Computed values

Experiment gives unstrained CaC2 (tetragonal, I4/mmm) a = 3.878, c = 6.383 Å and a density of 2.22 g/cm³ (298 K). With DFT (r2SCAN), we obtain for CaC$_2$-I (-3% uniaxial deformation along [110]) an a of 3.826 Å, a lattice parameter c of 6.419 Å, a ρ of 2.267 g cm⁻³, an avg. NN distance r$_{NN}$ of 1.697 Å, a d$_{min}$(C–first shell) of 1.254 Å and a maximum distance from C to its first-shell neighbors of 1.254 Å.
In experiments on unstrained InTe (Fm-3m), a = 6.177 Å (298 K). In experiments on unstrained InTe (I4/mcm), the density is 6.29 g/cm³ (298 K). Calculations on InTe (No. 225) ((111)-plane biaxial strain: -3%) with DFT-PBEsol yield an a of 6.106 Å, a ρ of 7.091 g cm⁻³, an avg. NN distance r$_{NN}$ of 3.053 Å, a d$_{min}$(In–first shell) of 3.053 Å, a maximum distance from In to its first-shell neighbors of 3.053 Å and an ε$_⊥$ (normal to the (111) plane) of 3.312 %.
With DFT-PBEsol, we obtain for GaAl$_2$As$_3$ (No. 156) an a of 4.014 Å, a lattice parameter c of 9.829 Å, a ρ of 4.218 g cm⁻³ and an avg. NN distance r$_{NN}$ of 2.457 Å.
Calculations on NbFeAs (No. 216) with DFT-PBEsol yield an a of 5.633 Å, a ρ of 8.310 g cm⁻³, an avg. NN distance r$_{NN}$ of 2.439 Å and a mean bond length at the As site for 4-fold coordination of 2.439 Å.
With DFT-PBEsol, we obtain for RhAl$_3$ (No. 221) an a of 3.843 Å, a ρ of 5.377 g cm⁻³ and an avg. NN distance r$_{NN}$ of 2.718 Å.
Experimentally, unstrained MgGeN2 (Pna21) has a density of 4.41 g/cm³ (X-ray density, X-ray powder diffraction). Calculations on MgGeN2 (R-3m) (+0.8% uniaxial strain along [0001]) with DFT-PBEsol yield an a of 2.963 Å, a lattice parameter c of 15.04 Å, a ρ of 5.442 g cm⁻³, an avg. NN distance r$_{NN}$ of 2.083 Å, a d$_{min}$(N–first shell) of 2.042 Å and a maximum distance from N to its first-shell neighbors of 2.205 Å.
As measured, LiZnN (F-43m) has a = 4.877 Å (fluorite type) and a density of 4.61 g/cm³ (antifluorite type). Calculations on LiZnN (No. 216) with DFT (r2SCAN) yield an a of 4.868 Å, a ρ of 4.972 g cm⁻³ and an avg. NN distance r$_{NN}$ of 2.108 Å.
With DFT-PBEsol, we obtain for AlBP$_2$ (No. 156) ((11-20)-plane biaxial strain: +0.5%) an a of 3.497 Å, a lattice parameter c of 6.019 Å, a ρ of 2.608 g cm⁻³, an avg. NN distance r$_{NN}$ of 2.084 Å, a d$_{min}$(P–first shell) of 1.984 Å and a maximum distance from P to its first-shell neighbors of 2.386 Å.
As measured, AgIn2 (I4/mcm) has a = 6.883, c = 5.615 Å (CuAl2 type). Calculations on CuAl2-type AgIn$_2$ with DFT-PBEsol yield an a of 6.792 Å, a lattice parameter c of 5.665 Å, a ρ of 8.578 g cm⁻³, an avg. NN distance r$_{NN}$ of 2.899 Å, a d$_{min}$(In–first shell) of 2.933 Å and a maximum distance from In to its first-shell neighbors of 3.632 Å.
As measured, Sc2BC2 (I4/mmm) has a = 3.326, c = 10.674 Å (diffraction). Calculations on Sc$_2$BC$_2$ (No. 139) with DFT (r2SCAN) yield an a of 3.333 Å, a lattice parameter c of 10.66 Å, a ρ of 3.498 g cm⁻³ and an avg. NN distance r$_{NN}$ of 1.777 Å.
As measured, ZrNCl (R-3m) at ambient pressure has a = 3.604, c = 27.672 Å (diffraction). Calculations on β-ZrNCl (pressurized to 1.5 GPa) with PBE+D3(BJ) yield an a of 3.588 Å, a lattice parameter c of 26.90 Å, a ρ of 4.673 g cm⁻³, an avg. NN distance r$_{NN}$ of 2.326 Å, a d$_{min}$(Cl–first shell) of 2.738 Å and a maximum distance from Cl to its first-shell neighbors of 3.053 Å.
With DFT (r2SCAN), we obtain for In$_2$NAs (No. 160) an a of 3.887 Å, a lattice parameter c of 19.72 Å, a ρ of 6.151 g cm⁻³ and an avg. NN distance r$_{NN}$ of 2.297 Å.
When CaMg2Sb2 (P-3m1) is measured, a = 4.66, c = 7.58 Å (diffraction) and the density is 3.95 g/cm³ (Al2CaSi2 type, direct density measurement). Calculations on CaMg2Sb2 (P-3m1) with DFT-PBEsol yield an a of 4.643 Å, a lattice parameter c of 7.464 Å, a ρ of 3.959 g cm⁻³ and an avg. NN distance r$_{NN}$ of 2.920 Å.
Experiment gives unstrained Al4C3 (D71, R-3m) a = 3.339, c = 24.996 Å. Experiment gives unstrained Al4C3 (hexagonal, R-3m) a density of 2.95 g/cm³ (298 K). With DFT-PBEsol, we obtain for rhombohedral Al$_4$C$_3$ (+2.4% uniaxial deformation along [0001]) an a of 3.328 Å, a lattice parameter c of 25.58 Å, a ρ of 2.922 g cm⁻³, an avg. NN distance r$_{NN}$ of 1.984 Å, a d$_{min}$(Al–first shell) of 1.951 Å and a maximum distance from Al to its first-shell neighbors of 2.233 Å.
Calculations on B$_3$N$_2$As (No. 119) with DFT-PBEsol yield an a of 2.832 Å, a lattice parameter c of 12.14 Å, a ρ of 4.616 g cm⁻³ and an avg. NN distance r$_{NN}$ of 1.699 Å.
As measured, LiCu2Ge (Fm-3m) has a = 5.892 Å (diffraction). Calculations on LiCu2Ge (Fm-3m) with DFT-PBEsol yield an a of 5.810 Å, a ρ of 6.999 g cm⁻³ and an avg. NN distance r$_{NN}$ of 2.516 Å.